Q: What does HISS+SOC give for HgS2SeZn2 (11-20) in P3m1, #156 (4.0 Å film) (remark: doubtful: it includes the strain energy of another functional's geometry)?
A: The surface energy is 0.27 J/m².

Q: What does DFT (LDA) give for neutral interstitial B (B_i) in Ag4Al3 in P1, #1 (28-atom cell, Al-rich) (remark: doubtful: it includes the strain energy of another functional's geometry)?
A: The formation energy is 0.70 eV.

Task: estimate the MS-PBEl result for Ge2Si3 (110) in C2/c, #15 (9.3 Å film, hydrogen-capped).
Answer: electron affinity 3.19 eV

Task: estimate the DFT (LDA) result for P incorporated on the O sublattice (PO) (site 2 of 3) in clinopyroxene GeMgO3 in C2/c, #15 (1 in 24) (remark: doubtful).
Answer: theoretical widest gap near the Fermi level 1.062 eV
When undoped GeMgO3 (Pbca) is measured, the optical gap is 5.68 eV (polycrystal, 295 K, diffuse reflectance).

Q: What does WC give for the (10-11) surface of KCaBr3 in R-3 (12.5 Å film)?
A: The theoretical smallest direct gap is 3.997 eV.

Q: What does HSE06+D3 give for a two-dimensional crystal of ClOSc in Pmmn, #59 (1 layer)?
A: The mean electron effective mass is 1.21 electron masses.

Q: What does DFT-r2SCAN give for SiTaV4 in Cmmm, #65?
A: The density is 8.154 g/cm³, the mean distance to the nearest neighbour is 2.598 Å, the lattice constant a is 4.201 Å, the lattice constant b is 12.49 Å, the lattice constant c is 3.204 Å and the mean distance from V to its 8 nearest neighbours is 2.629 Å.

Task: estimate the DFT-PBEsol result for Te substituting for B (site 2 of 3) in YB4 in P4/mbm (1 in 32).
Answer: substitution energy 5.14 eV

Q: What does DFT (LDA) give for Ti3Ir2Ge3 in P-62m (remark: doubtful: the average over energy may be far from the value at the Fermi level itself, and can even change the other way)?
A: The density of states within about 0.4 eV of the Fermi level is 0.623 states/eV per atom.

Q: What does DFT-r2SCAN give for Cr2Fe6Mn3Mo in Immm, #71 (remark: doubtful)?
A: The volume is 12.4 Å³ per atom.

Q: What does SevenNet-l3i5 (machine-learned potential) give for neutral Ta on the Mo site (TaMo) in MoTa7 in Pmmm, #47 (32-atom cell, Mo-rich)?
A: The formation energy is 0.49 eV.

Task: estimate the EAM (force field) result for Fe2Co3Pd3 in P3m1.
Answer: volume 12.8 Å³ per atom